DFT results

AgNiCuAl (space group P4mm) was studied in PW91 (remark: doubtful), where its mean Fermi velocity equals 6.679 10⁵ m/s. Co4HfTaSi4 (space group #65) was studied in PET-OMat-S (machine-learned potential) (remark: without LO-TO splitting), where its highest zone-center phonon equals 522 cm⁻¹. Ta5V3N8 (space group #42) was studied in MACE-MPA-0 (machine-learned potential) (remark: without LO-TO splitting), where its highest zone-center phonon equals 538 cm⁻¹. Within LDA, InAgO (space group #67) is found to have a density of 7.706 g/cm³, a mean distance to the nearest neighbour of 2.130 Å, a lattice constant a of 6.720 Å, a lattice constant b of 8.642 Å, a lattice constant c of 3.543 Å and a mean distance from the Ag site to its 2 nearest neighbours of 2.081 Å. Within SevenNet-l3i5 (machine-learned potential), CdPb2Te3 (space group #164) is found to have a lowest optical phonon at the zone centre (negative if imaginary) of 37.33 cm⁻¹. tetragonal LaOBiS2 was studied in PBE+D3(BJ), where its lattice constant a equals 4.019 Å, its lattice constant c equals 13.90 Å, its density equals 6.330 g/cm³ and its mean distance to the nearest neighbour equals 2.519 Å. Measurements on it find a = 4.065, c = 13.861 Å (tetragonal layered, CeOBiS2 type, 300 K, synchrotron powder XRD). InGa2N3 (space group #8) (uniaxial [010] strain of -3%, laterally clamped) was studied in PW91 (remark: doubtful), where its hole mass (harmonic mean over directions) equals 0.209 m_e. NaBaTiBiO6 (space group #216) (ε_[001] = -1%, uniaxial) was studied in GGA-PBEsol, where its calculated smallest direct gap equals 0.701 eV. cubic Ca3NAs (cell parameters taken from Ca3NP) was studied in r²SCAN, where its calculated smallest direct gap equals 1.037 eV. Within GGA-PBEsol, Pb2TiNbO6 (space group #123) (+3% shear, axes [100] and [001]) (remark: doubtful: the k-mesh, or the interpolation on it, may be too coarse) is found to have an energy relative to the unstrained cell of 1.822 meV/atom and a shear stress of 1.703 GPa. Within LDA, WPBr (space group P-6m2) (on the lattice of WPI) is found to have a density of states within about 0.2 eV of the Fermi level of 0.967 states/eV per atom. Within HSEsol, ordered In0.5Ga0.5YN2 (space group #111) is found to have a calculated band gap of 1.5 eV. C15 CaPd2 (space group #227) (at a pressure of 12 GPa) was studied in MACE-MPA-0 (machine-learned potential) (remark: without LO-TO splitting), where its highest zone-center phonon equals 286 cm⁻¹. Within GGA-PBEsol, AlTiGeN (space group P-6m2) (at 1.5 GPa) is found to have a calculated band gap of 0.0 eV. HfWTi3C5 (space group #160) (ε_[0001] = +1%, uniaxial) was studied in PET-OMAD-S (machine-learned potential), where its energy relative to the unstrained cell equals 1.060 meV/atom and its uniaxial stress, positive in tension equals 3.377 GPa. TiSiO4 (space group #65) (cell parameters taken from SnSiO4) was studied in LDA, where its bulk modulus equals 183 GPa. Within PBE+D3(BJ), NiO2 (space group R-3m) is found to have an elastic constant C11 of 302.6 GPa, an elastic constant C12 of 68.35 GPa, an elastic constant C13 of 8.86 GPa, an elastic constant C33 of 33.71 GPa and an elastic constant C44 of -4.12 GPa. Within CHGNet 0.3.0 (machine-learned potential), 1T-PdTe2 (at a pressure of 2 GPa) is found to have a volume of 24 Å³ per atom. In experiments on PdTe2 (P-3m1) at ambient pressure, the volume is 23.90 Å³/atom (113 K, diffraction). Within PBE+D3(BJ), Mg2PBr (space group #160) (remark: without LO-TO splitting) is found to have a highest zone-center phonon of 409 cm⁻¹. ZrPtSi (space group #93) (ε_[100] = +1%, uniaxial) was studied in GGA-PBEsol, where its density of states within about 0.4 eV of the Fermi level equals 0.690 states/eV per atom, its energy relative to the unstrained cell equals 0.449 meV/atom and its uniaxial stress, positive in tension equals 0.817 GPa. Within r²SCAN, TiNi2In (space group #225) is found to have a density of 8.310 g/cm³, a mean distance to the nearest neighbour of 2.629 Å, a lattice constant a of 6.072 Å and a mean distance from the In site to its 8 nearest neighbours of 2.629 Å. When it is measured, a = 6.098 Å (X-ray diffraction). Within PBE+D3(BJ), NbWSSe3 (space group #156) ((0001) biaxial strain, ε = -1%) is found to have a volume of 19 Å³ per atom. Within r2SCAN+D3(BJ)-ATM, Al5GaP6 (space group #157) (remark: without LO-TO splitting) is found to have a highest zone-center phonon of 446 cm⁻¹. Within GGA-PBE, NiAs-type MoN (space group #194) (ε_[0001] = +1.2%, uniaxial) is found to have a lattice constant a of 2.847 Å, a lattice constant c of 5.741 Å, a density of 9.058 g/cm³, a mean distance to the nearest neighbour of 2.182 Å, a shortest distance from Mo to its first shell of neighbours of 2.182 Å and a longest distance from Mo to its first shell of neighbours of 2.182 Å. Experiment gives unstrained MoN (hexagonal) a density of 9.2 g/cm³ (298 K). BaTiO3 (space group #221) (cell parameters taken from PbTiO3) was studied in GGA-PBE, where its calculated smallest direct gap equals 1.948 eV. In experiments on unstrained BaTiO3 (Pm-3m), the band gap is 3.41 eV (thermal gap from high-temperature equilibrium conductivity (above 600 C), conductivity minimum vs PO2). Within HSE, a two-dimensional structure of PbFI (-1.5% in-plane biaxial strain) is found to have an electron affinity of 3.9 eV. tetragonal HfO2 was studied in r2SCAN+SOC (remark: doubtful), where its hole mass (harmonic mean over directions) equals 1.271 m_e. BaCaTi2O6 (space group P4/mmm) was studied in PW91, where its electron effective mass equals 0.55 electron masses. TiTaSi2 (space group #166) ((0001) biaxial strain, ε = +1%) was studied in GGA-PBE, where its lattice constant a equals 3.638 Å, its lattice constant c equals 17.62 Å, its density equals 7.028 g/cm³, its mean distance to the nearest neighbour equals 2.554 Å, its shortest distance from Ta to its first shell of neighbours equals 2.582 Å and its longest distance from Ta to its first shell of neighbours equals 2.582 Å. Within HSE, GaVC2 (space group #186) is found to have a calculated band gap of 1.0 eV. Within GGA-PBEsol, Ti5MoIr6 (space group Pm) (-0.75% biaxial strain in the (010) plane) is found to have a volume of 15 Å³ per atom. Within LDA, InBN2 (space group #189) is found to have an electron effective mass of 0.25 electron masses.